Simulation summary

DFT (PBE) gives Sr2HfRuO6 (C2/m, no. 12) a density of states within about 0.2 eV of the Fermi level of 0.268 states/eV per atom, a spin polarisation near the Fermi level of -98.28 % and a largest spin moment on one atom of 1.395 μB.
DFT (PBEsol) gives fluorite-type LaH2 (Fm-3m) a density of states within about 0.2 eV of the Fermi level of 0.314 states/eV per atom, a mean Fermi velocity of 5.124 10⁵ m/s, a Drude plasma energy (mean over directions) of 3.963 eV and a resistivity times mean free path, ρλ (mean over directions) of 16.75 10⁻¹⁶ Ω m². As measured, LaH2 (Fm-3m) has a plasma energy of 3.88 eV (film, ellipsometry).
DFT (PBE) predicts that Fe5Co2 (Fmmm, no. 69) ((001) plane strained biaxially by +2.4%) has a density of states within about 0.2 eV of the Fermi level of 0.798 states/eV per atom, a spin polarisation near the Fermi level of -26.45 %, a largest spin moment on one atom of 2.685 μB, an energy relative to the unstrained cell of 12.35 meV/atom and a mean in-plane stress, positive in tension of 6.876 GPa.
DFT (PBE) gives Ru2CuNi (Pmmm, no. 47) ((001) plane strained biaxially by -1.5%) a density of states within about 0.2 eV of the Fermi level of 1.198 states/eV per atom and a mean Fermi velocity of 3.218 10⁵ m/s.
DFT (PBE) gives PtAl7 (Cmmm, no. 65) (lattice parameters set to NiAl7 values) (remark: doubtful: the k-mesh, or the interpolation on it, may be too coarse) a density of states within about 0.2 eV of the Fermi level of 0.347 states/eV per atom.
DFT (PBEsol) predicts that CuAl3 (C2/m, no. 12) (+2.4% strain applied along the [100] axis) has a density of states within about 0.2 eV of the Fermi level of 0.354 states/eV per atom, an energy relative to the unstrained cell of 1.576 meV/atom and a uniaxial stress, positive in tension of 1.294 GPa.
rev-vdW-DF2 predicts that YSn3 (Fm-3m, no. 225) (lattice parameters set to YCd3 values) has a density of states within about 0.2 eV of the Fermi level of 0.732 states/eV per atom, an elastic constant C11 of 31.95 GPa, an elastic constant C12 of 163.8 GPa and an elastic constant C44 of 16.52 GPa.
DFT (PBEsol) gives AgNiSn (I4/mmm, no. 139) a density of states within about 0.2 eV of the Fermi level of 0.405 states/eV per atom, a shear modulus (Hill average) of 39.51 GPa, a Young's modulus (Hill average) of 107.2 GPa, an elastic constant C11 of 152.4 GPa, an elastic constant C12 of 125.0 GPa and an elastic constant C13 of 95.52 GPa.
DFT (PBE) gives hcp platinum a density of states within about 0.2 eV of the Fermi level of 1.948 states/eV per atom and a mean Fermi velocity of 3.645 10⁵ m/s.
r²SCAN+rVV10 predicts that Hf2TiCrN4 (P2/m, no. 10) has a density of states within about 0.2 eV of the Fermi level of 0.408 states/eV per atom, a spin polarisation near the Fermi level of 0.35 % and a largest spin moment on one atom of 2.357 μB.
r²SCAN+SOC gives a free-standing 2D crystal of MoSnS2Se2 a density of states within about 0.2 eV of the Fermi level of 0.474 states/eV per atom.
r2SCAN meta-GGA predicts that Ba2TiTaO6 (P4/mmm) has a density of states within about 0.2 eV of the Fermi level of 0.229 states/eV per atom.